{"compound": "LaAg₂Zn₂", "system": "(100) surface slab, about 8 Å thick (on the ordered crystal's own axes), with Cu for the outermost Ag", "method": "HSE", "calculated E_g [eV]": 0.00}
{"compound": "tetragonal Fe₈Sn", "space_group": "#139", "system": "(001) face, 3.6 Å film", "method": "PBEsol+DMFT", "calculated E_g [eV]": 0.00}
{"compound": "monoclinic Hf₂WAl₂Ga", "space_group": "#12", "method": "HISS", "calculated E_g [eV]": 0.00}
{"compound": "tetragonal V₄Ru₄Ni₅", "space_group": "#87", "system": "(100) face, 9.2 Å film", "method": "GGA-PBEsol", "calculated E_g [eV]": 0.00}
{"compound": "CaAu₃Zn₃", "system": "(0001) surface slab, about 10 Å thick (on the ordered crystal's own axes), with La for the outermost Ca", "method": "HSE03", "calculated E_g [eV]": 0.00}
{"compound": "monoclinic Y₅ZrSb₆", "space_group": "#12", "method": "HSEsol", "calculated E_g [eV]": 0.00}
{"compound": "rhombohedral LaYP₂", "space_group": "#166", "system": "(101̄0) face, 10.6 Å film", "method": "HSE", "calculated E_g [eV]": 0.38}
{"compound": "orthorhombic Zr₃GaO", "space_group": "#63", "system": "(100) face, 6.9 Å film", "method": "HISS", "calculated E_g [eV]": 0.00}
{"compound": "Al5AsSb4", "space_group": "Imm2", "system": "(100) surface, 6.4 Å film", "method": "MS-PBEl", "calculated E_g [eV]": 0.27}
{"compound": "tetragonal Fe₂CoPt₂Ni", "space_group": "#99", "method": "GGA-PBEsol", "calculated E_g [eV]": 0.00}
{"compound": "trigonal V₄Cr₂Mn₃", "space_group": "#164", "system": "(101̄1) face, 12.6 Å film", "method": "r²SCAN", "calculated E_g [eV]": 0.00}
{"compound": "Hf2MoPd", "space_group": "P4/mmm", "method": "HISS", "calculated E_g [eV]": 0.00}
{"compound": "tetragonal LaY₂In₃", "space_group": "#123", "system": "(110) face, 10.6 Å film", "method": "GGA-PBEsol", "calculated E_g [eV]": 0.00}
{"compound": "orthorhombic Ti₃ZnAl", "space_group": "#63", "system": "(110) face, 7.6 Å film", "method": "HSE", "calculated E_g [eV]": 0.00}
{"compound": "monoclinic LiFePb₂O₆", "space_group": "#15", "system": "(010) face, 7.9 Å film", "method": "r²SCAN", "remark": "not the ground state", "calculated E_g [eV]": 0.00}
{"compound": "TiSe2", "space_group": "R-3m", "system": "sheet, 2 layers", "method": "LDA (VWN)", "calculated E_g [eV]": 0.00, "lab value": "TiSe2 (normal phase, 2 trilayers, P-3m1): band gap = 0.05 eV (few layers, film, 2 layers, 300 K, ARPES lineshape fitting)"}
{"compound": "monoclinic NiZn₁₃", "space_group": "#12", "system": "(110) face, 12.0 Å film", "method": "HSE", "calculated E_g [eV]": 0.00}
{"compound": "rhombohedral Pb₃SnS₄", "space_group": "#166", "system": "(101̄0) face, 4.8 Å film", "method": "GGA-PBEsol", "calculated E_g [eV]": 0.78}
{"compound": "SrAg₂GaS₄", "system": "(100) surface slab, about 10 Å thick (on the ordered crystal's own axes)", "method": "HSE", "calculated E_g [eV]": 0.00}
{"compound": "monoclinic Mg₂GeSi₂O₈", "space_group": "#12", "method": "r²SCAN", "calculated E_g [eV]": 4.10}
{"compound": "PbSn2S2Se", "space_group": "Cmc21", "system": "(110) surface, 17.0 Å film", "method": "HISS", "remark": "doubtful: the cells may differ in a second way, such as a distortion that only some of them made, so their differences needn't come from the stated change", "calculated E_g [eV]": 1.73}
{"compound": "Hf2CN", "space_group": "I41/amd", "system": "(101) surface, 8.1 Å film", "method": "GGA-PBEsol", "calculated E_g [eV]": 0.00}
{"compound": "ZrPtZn2", "space_group": "F-43m", "method": "r²SCAN", "calculated E_g [eV]": 0.00}
{"compound": "Ru4CuAl5", "space_group": "P4/mmm", "system": "(110) surface, 8.5 Å film", "method": "HSE", "calculated E_g [eV]": 0.00}